DFT results

With r²SCAN+U, we obtain for BaNiB2O5 (P1) a V/N of 13.1 A^3/atom.
With r²SCAN+rVV10, we obtain for monoclinic K2MgThTe4 (P2/m) a V/N of 35.1 A^3/atom.
With r2SCAN, we obtain for SrMgPd2Ga4 (R-3m) a V/N of 19.7 A^3/atom.
With r²SCAN+U, we obtain for orthorhombic Cs2Co2Mo3O12 (P2_12_12_1) a V/N of 16.9 A^3/atom.
Calculations on NbPd2Pt (I4/mmm) with r2SCAN yield a V/N of 15.4 A^3/atom.
With r²SCAN+rVV10, we obtain for monoclinic C2H7N5O4 (P2_1/c) a V/N of 8.6 A^3/atom. In experiments on it, the volume is 9.01 Å³/atom (100 K, diffraction).
With r2SCAN, we obtain for hexagonal Sc2Ni7 (P6_3/mmc) a V/N of 12.8 A^3/atom.
With r2SCAN, we obtain for orthorhombic Pb2ZrF8 (Pnma) a V/N of 13.9 A^3/atom.
With r²SCAN+U, we obtain for Fe13O15 (P-1) a V/N of 10.6 A^3/atom.
Calculations on tetragonal RuRh4Al5 (P4/mmm) with r2SCAN yield a V/N of 13.2 A^3/atom.
With r²SCAN+rVV10, we obtain for monoclinic CsBeUS4 (P2_1/m) a V/N of 24.2 A^3/atom.
Calculations on monoclinic K3LaNp2Te6 (C2/m) with r²SCAN+rVV10 yield a V/N of 37.3 A^3/atom.
Calculations on tetragonal Nb5Ru (P4/mmm) with r2SCAN yield a V/N of 17.2 A^3/atom.
With r2SCAN, we obtain for RbCuHfSe2S (Cmcm) a V/N of 24.0 A^3/atom.
With r²SCAN+rVV10, we obtain for triclinic RbH2TeCl8 (P-1) a V/N of 27.2 A^3/atom.
With r²SCAN+rVV10, we obtain for monoclinic Na3LaY2Se6 (C2/m) a V/N of 26.1 A^3/atom.